DFT results

formula, space group, experiment, method, result
Pt4Pd6LiZn, I4/mmm, -, GGA-PBEsol, elastic constant C33 221.1 GPa; elastic constant C44 92.72 GPa; Poisson's ratio (Hill) 0.353; v_L (polycrystal) 4.405 km s⁻¹; transverse wave speed c_T in a polycrystalline solid 2.099 km s⁻¹; Debye temperature Θ_D from the average sound velocity 290.1 K
SnSi₁₁, "P3m1, No. 156", -, GGA-PBEsol, elastic constant C33 195.0 GPa; elastic constant C44 42.54 GPa; Poisson's ratio (Hill) 0.258; calculated Vickers hardness (empirical relation) 7.538 GPa; v_L (polycrystal) 7.375 km s⁻¹; transverse wave speed c_T in a polycrystalline solid 4.211 km s⁻¹
HgCd₂LaSi, "I4mm, No. 107", -, GGA-PBEsol, elastic constant C33 123.8 GPa; elastic constant C44 49.57 GPa; Poisson's ratio (Hill) 0.272; v_L (polycrystal) 3.889 km s⁻¹; transverse wave speed c_T in a polycrystalline solid 2.177 km s⁻¹; Debye temperature Θ_D from the average sound velocity 255.3 K
Ag₃NO₃S, "R3c, No. 161", -, GGA-PBEsol, elastic constant C33 51.42 GPa; elastic constant C44 7.10 GPa; maximum phonon frequency at Γ (simulation cell) 1011 cm-1; Poisson's ratio (Hill) 0.417; v_L (polycrystal) 2.994 km s⁻¹; transverse wave speed c_T in a polycrystalline solid 1.127 km s⁻¹
SnPd₂Zr, "P6₃/mmc, No. 194", "SnPd2Zr (I4/mmm): Debye temperature = 197 K (polycrystal, calorimetric, T³ term of the low-temperature specific heat)", GGA-PBEsol, elastic constant C33 247.1 GPa; elastic constant C44 45.93 GPa; Poisson's ratio (Hill) 0.346; v_L (polycrystal) 4.890 km s⁻¹; transverse wave speed c_T in a polycrystalline solid 2.370 km s⁻¹; Debye temperature Θ_D from the average sound velocity 301.6 K
Nb3IrPt2, P4/mmm, -, GGA-PBEsol, elastic constant C33 468.5 GPa; elastic constant C44 159.1 GPa; Drude plasma energy ħω_p averaged over directions 6.368 eV; free-carrier plasma energy in the ab plane 6.962 eV; c-axis unscreened plasma energy 4.972 eV; mean ρ_0 × λ over crystal directions 8.006 10⁻¹⁶ Ω m²
GeSi₄C₅, "I4̄m2, No. 119", -, GGA-PBEsol, elastic constant C33 372.4 GPa; elastic constant C44 229.9 GPa; Poisson's ratio (Hill) 0.174; calculated Vickers hardness (empirical relation) 26.94 GPa; v_L (polycrystal) 10.87 km s⁻¹; transverse wave speed c_T in a polycrystalline solid 6.828 km s⁻¹
Ga₂Ta₃, "P4/mbm, No. 127", -, GGA-PBEsol, elastic constant C33 301.1 GPa; elastic constant C44 151.2 GPa; Poisson's ratio (Hill) 0.252; v_L (polycrystal) 5.090 km s⁻¹; transverse wave speed c_T in a polycrystalline solid 2.932 km s⁻¹; Debye temperature Θ_D from the average sound velocity 383.0 K
Hf4Al2CB, P-3m1, -, GGA-PBEsol, elastic constant C33 241.4 GPa; elastic constant C44 89.83 GPa; Poisson's ratio (Hill) 0.215; v_L (polycrystal) 5.022 km s⁻¹; transverse wave speed c_T in a polycrystalline solid 3.027 km s⁻¹; Debye temperature Θ_D from the average sound velocity 388.5 K
Ir₅ZrP, "P4/mmm, No. 123", -, GGA-PBEsol, elastic constant C33 496.9 GPa; elastic constant C44 132.0 GPa; Poisson's ratio (Hill) 0.288; v_L (polycrystal) 5.334 km s⁻¹; transverse wave speed c_T in a polycrystalline solid 2.911 km s⁻¹; Debye temperature Θ_D from the average sound velocity 393.5 K
RuAsO₄, "I4₁md, No. 109", -, r2SCAN meta-GGA, elastic constant C33 567.3 GPa; elastic constant C44 124.3 GPa; Poisson's ratio (Hill) 0.287; v_L (polycrystal) 7.601 km s⁻¹; transverse wave speed c_T in a polycrystalline solid 4.155 km s⁻¹; Debye temperature Θ_D from the average sound velocity 638.5 K
AlAgSe₂, "P4̄m2, No. 115", -, GGA-PBEsol, elastic constant C33 85.57 GPa; elastic constant C44 22.76 GPa; Poisson's ratio (Hill) 0.369; v_L (polycrystal) 4.133 km s⁻¹; transverse wave speed c_T in a polycrystalline solid 1.885 km s⁻¹; Debye temperature Θ_D from the average sound velocity 219.0 K
ZnLiRbF₆, "P312, No. 149", -, vdW-DF-C09, elastic constant C33 32.11 GPa; elastic constant C44 13.99 GPa; Poisson's ratio (Hill) 0.411; v_L (polycrystal) 3.261 km s⁻¹; transverse wave speed c_T in a polycrystalline solid 1.268 km s⁻¹; Debye temperature Θ_D from the average sound velocity 172.1 K
Cr₂ZrSiC₄, "P3m1, No. 156", -, HSE06 hybrid DFT, elastic constant C33 332.4 GPa; elastic constant C44 8.27 GPa; Poisson's ratio (Hill) 0.419
InTi₂Si, "P4/mmm, No. 123", -, GGA-PBEsol, elastic constant C33 218.5 GPa; elastic constant C44 78.24 GPa; Drude plasma energy ħω_p averaged over directions 3.729 eV; free-carrier plasma energy in the ab plane 4.052 eV; c-axis unscreened plasma energy 2.978 eV; mean ρ_0 × λ over crystal directions 15.40 10⁻¹⁶ Ω m²
TiBaAs₂O₈, "P3̄, No. 147", -, GGA-PBEsol, elastic constant C33 66.22 GPa; elastic constant C44 32.32 GPa; Poisson's ratio (Hill) 0.209; v_L (polycrystal) 4.277 km s⁻¹; transverse wave speed c_T in a polycrystalline solid 2.595 km s⁻¹; Debye temperature Θ_D from the average sound velocity 351.7 K